First-principles data

aluminum nitride in P63/mmc; LDA; average volume per atom: 14.0 Å³ per atom [expt.: AlN (P63mc): volume = 10.43 Å³/atom (diffraction)]
NaCl-type tin antimonide, +1% axial strain in the [111] direction; GGA-PBE (remark: doubtful: the k-mesh, or the interpolation on it, may be too coarse); density of states within about 0.2 eV of the Fermi energy: 0.472 states/eV per atom; average Fermi velocity: 13.09 10⁵ m/s
Li2NbBiO6 in R-3, +1.5% axial strain in the [0001] direction; GGA-PBEsol; avg. transverse strain εT: -0.477 %
Hf2S3Se in P3m1; HSEsol; theoretical bandgap: 1.14 eV
Sr2CuO3 in Immm; MACE-MPA-0 (machine-learned potential); average volume per atom: 14.9 Å³ per atom [expt.: volume = 14.54 Å³/atom (diffraction)]
indium monotelluride, sheet; revPBE+D3(BJ); theoretical bandgap: 1.34 eV
TaNb3Se8 in P2/m; GFN1-xTB (tight binding); average volume per atom: 18.5 Å³ per atom
CdCu3S2Se2 in P3m1; SCAN; theoretical bandgap: 0.00 eV
CsKAgInCl6 in P4/nmm; WC; theoretical bandgap: 0.74 eV
ZnHgSeTe in Pmm2, under biaxial strain of +1% in the (100) plane; SevenNet-0 (machine-learned potential); E_strained − E_unstrained: 1.194 meV/atom; average in-plane stress (tensile positive): 0.637 GPa
Zn2SnGeN4 in Pc, under uniaxial strain of +1.5% in the [001] direction, other dimensions fixed; GGA-PBE; E_strained − E_unstrained: 2.132 meV/atom; uniaxial tensile stress (negative in compression): 3.714 GPa
ZrSiC2 in P3m1, (0001) plane strained biaxially by +2%, remaining dimensions unchanged; LDA; E_strained − E_unstrained: 12.30 meV/atom; average in-plane stress (tensile positive): 7.362 GPa
InScO3 in R32; revTPSS; average volume per atom: 12.5 Å³ per atom
CrTiCO in Cm, in the CrTiCN lattice; r²SCAN; net magnetic moment μ: 0.05 μ_B/atom
TaNbNi2Al4 in Cm; RPBE; average volume per atom: 15.1 Å³ per atom
germanium in P43212, under uniaxial strain of +2.4% in the [110] direction, other dimensions fixed; GGA-PBE (remark: without LO-TO splitting); maximum zone-center phonon frequency (no LO-TO splitting): 262 cm-1 [expt.: unstrained Ge (diamond type, Fd-3m): highest zone-centre phonon = 301 cm⁻¹ (Raman scattering)]